Formula & Space group & System & Method & Remark & Result & lab value \\
\hline
Li5AgH4At2 & C222 & - & optB88-vdW & - & directional harmonic mean hole mass ⟨1/mh*⟩⁻¹ 0.503 m_0 & - \\
trigonal CaPtWO₆ & No. 149 & same cell size and shape as SrPtWO₆ & HSE & - & calculated direct gap Eg,dir 3.576 eV & - \\
trigonal HfTiGaC & No. 164 & - & revTPSS & doubtful: it includes the strain energy of another functional's geometry & E_f -0.86 eV per atom & - \\
hexagonal Ta₂Nb₃CN₄ & No. 187 & - & r²SCAN & - & density of states N(E) averaged over approximately EF ± 0.2 eV 0.281 states/eV per atom & - \\
cubic La₇In & No. 225 & uniaxially strained by +4.5% along [110], zero transverse strain & r²SCAN & - & lowest optical phonon frequency at Γ (imaginary shown as negative) -33.65 cm-1 & - \\
hexagonal molybdenum phosphide & - & +1% isotropic strain within the (11-20) plane & PET-OMat-S (machine-learned potential) & without LO-TO splitting & top zone-centre optical mode 393 cm-1 & unstrained MoP (P-6m2): highest zone-centre phonon 409 cm⁻¹ (single crystal, Raman at room temperature) \\
orthorhombic YNi₃Ga₂ & No. 65 & - & HSE & - & calculated band gap Eg 0.00 eV & - \\
trigonal Cd₃S₂Te & No. 156 & - & PET-OMat-S+D3(BJ) (machine-learned potential) & - & isotropic average of the lattice thermal conductivity tensor at 300 K 2.293 W/m·K; phonon thermal conductivity perpendicular to the c-axis at 300 K 2.647 W/m·K; phonon thermal conductivity along the c-axis at 300 K 1.587 W/m·K; lattice thermal conductivity (κxx + κyy + κzz)/3 at 300 K with one isotope per element 2.327 W/m·K & - \\
tetragonal Mg₂SSe & No. 115 & - & r²SCAN & - & volume 24.3 Å^3/atom & - \\
tetragonal La₂Co₂PbSi & No. 99 & same cell size and shape as La₂Co₂GeSi & r²SCAN & - & density of states N(E) averaged over approximately EF ± 0.2 eV 0.550 states/eV per atom; degree of spin polarisation around EF 9.81 %; largest local magnetic moment (spin contribution) 0.696 μ_B & - \\
monoclinic Zn₃In₃AsP₂Te₃ & No. 8 & - & GGA-PBEsol & - & volume 27.1 Å^3/atom & - \\
rhombohedral Hg₂Cd₃S₂Te₃ & No. 160 & - & DFT-LDA & doubtful: it includes the strain energy of another functional's geometry & E_f -0.31 eV per atom & - \\